ZrSnO4 (space group Cmmm), at 8 GPa by HISS → lowest Γ-point phonon frequency excluding acoustic modes (imaginary reported as negative) 103.9 cm-1
orthorhombic BaCaZnTe3 (space group No. 63), +6.75% shear strain between [001] and [100] by r²SCAN → lowest Γ-point phonon frequency excluding acoustic modes (imaginary reported as negative) 29.21 cm-1, mean high-frequency relative permittivity 6.417, static refractive index n(0) averaged over directions 2.533
2H-tungsten(IV) selenide, +0.75% biaxial strain in the (0001) plane by rev-vdW-DF2 → lowest Γ-point phonon frequency excluding acoustic modes (imaginary reported as negative) 22.20 cm-1
NaLiZnSe2 (space group P3m1) by DFT-LDA → lowest Γ-point phonon frequency excluding acoustic modes (imaginary reported as negative) 77.67 cm-1
orthorhombic W2Mo (space group No. 63) by MACE-MPA-0 (machine-learned potential) → lowest Γ-point phonon frequency excluding acoustic modes (imaginary reported as negative) 120.0 cm-1
trigonal Zr3SeTe5 (space group No. 156), -0.8% biaxial strain in the (0001) plane by r²SCAN+D3(BJ) → lowest Γ-point phonon frequency excluding acoustic modes (imaginary reported as negative) 20.44 cm-1
tetragonal Ni7Al (space group No. 139), +0.75% biaxial strain in the (100) plane by EAM (force field) → lowest Γ-point phonon frequency excluding acoustic modes (imaginary reported as negative) 155.2 cm-1
monoclinic PbZn5S4Te2 (space group No. 8) by r²SCAN → lowest Γ-point phonon frequency excluding acoustic modes (imaginary reported as negative) 28.82 cm-1
hexagonal V3ZnC2 (space group No. 194) by GGA-PBEsol → lowest Γ-point phonon frequency excluding acoustic modes (imaginary reported as negative) 72.28 cm-1, basal-plane ρ_e-ph at room temperature 26.92 μΩ-cm, e-ph resistivity at room temperature (I ∥ c) 61.22 μΩ-cm, λ_ep 0.278, electron mean free path at room temperature 5.748 nm
rhombohedral thallium bismuth ditelluride (space group No. 160) by GGA-PBEsol → lowest Γ-point phonon frequency excluding acoustic modes (imaginary reported as negative) 44.86 cm-1, lattice thermal conductivity at room temperature, averaged over x, y and z 0.784 W/m-K, κ_L (⊥ c, 300 K) 0.774 W/m-K, Tr(κ_L)/3 at room temperature with zero isotopic mass variance 0.785 W/m-K
rhombohedral CuGaSn2O6 (space group No. 146) by GGA-PBEsol → lowest Γ-point phonon frequency excluding acoustic modes (imaginary reported as negative) 82.66 cm-1
tetragonal CsK4CuO2S (space group No. 123) by GGA-PBEsol → lowest Γ-point phonon frequency excluding acoustic modes (imaginary reported as negative) 45.15 cm-1
monoclinic MgAu2F8 (space group No. 12), -3% biaxial strain in the (001) plane by rVV10 → lowest Γ-point phonon frequency excluding acoustic modes (imaginary reported as negative) -31.18 cm-1
tetragonal Ca3W2N6 (space group No. 139) by r²SCAN → lowest Γ-point phonon frequency excluding acoustic modes (imaginary reported as negative) 66.83 cm-1
monoclinic GaAl2BP4 (space group No. 6) by r²SCAN → lowest Γ-point phonon frequency excluding acoustic modes (imaginary reported as negative) 117.9 cm-1
Co2TaSi2 (space group I4/mmm) by GGA-PBEsol → lowest Γ-point phonon frequency excluding acoustic modes (imaginary reported as negative) 128.5 cm-1, basal-plane ρ_e-ph at room temperature 19.56 μΩ-cm, e-ph resistivity at room temperature (I ∥ c) 8.156 μΩ-cm, λ_ep 0.226, electron mean free path at room temperature 9.102 nm
cubic Ba2ZrPtO6 (space group No. 225) by DFT-LDA → lowest Γ-point phonon frequency excluding acoustic modes (imaginary reported as negative) 121.1 cm-1
MnPt5 (space group Cmmm), +1% biaxial strain in the (010) plane by r²SCAN → lowest Γ-point phonon frequency excluding acoustic modes (imaginary reported as negative) 94.13 cm-1
MgGeAs2 (space group Pna21) by PET-MAD-S 1.6 (machine-learned potential) → lowest Γ-point phonon frequency excluding acoustic modes (imaginary reported as negative) 56.45 cm-1
tetragonal NbRh2Al3 (space group No. 123), -2% biaxial strain in the (001) plane by GGA-PBEsol → lowest Γ-point phonon frequency excluding acoustic modes (imaginary reported as negative) 116.6 cm-1
tetragonal hafnium(IV) silicate (space group No. 141), -3% biaxial strain in the (001) plane by GGA-PBEsol → lowest Γ-point phonon frequency excluding acoustic modes (imaginary reported as negative) 85.00 cm-1, lattice thermal conductivity at room temperature, averaged over x, y and z 18.51 W/m-K, κ_L (⊥ c, 300 K) 18.59 W/m-K, c-axis lattice thermal conductivity at room temperature 18.34 W/m-K, Tr(κ_L)/3 at room temperature with zero isotopic mass variance 18.62 W/m-K; vs expt.: unstrained HfSiO4 (I41/amd): thermal conductivity = 11 W/(m K) (polycrystal, 295 K), thermal conductivity = 13.3 W/(m K) (polycrystal, 97.6% dense, 303 K, laser flash and hot disk)
rhombohedral Sc2BaSnO6 (space group No. 146), on the lattice of Sc2PbSnO6 by GGA-PBEsol → lowest Γ-point phonon frequency excluding acoustic modes (imaginary reported as negative) 108.8 cm-1, mean high-frequency relative permittivity 4.709, static refractive index n(0) averaged over directions 2.170, optical anisotropy Δn (n_e − n_o) -0.073
trigonal Ga3Al3P2Sb4 (space group No. 156) by N12 → lowest Γ-point phonon frequency excluding acoustic modes (imaginary reported as negative) 28.83 cm-1
tetragonal Ta5Pd2 (space group No. 139), +2.4% biaxial strain in the (001) plane by r²SCAN → lowest Γ-point phonon frequency excluding acoustic modes (imaginary reported as negative) 62.35 cm-1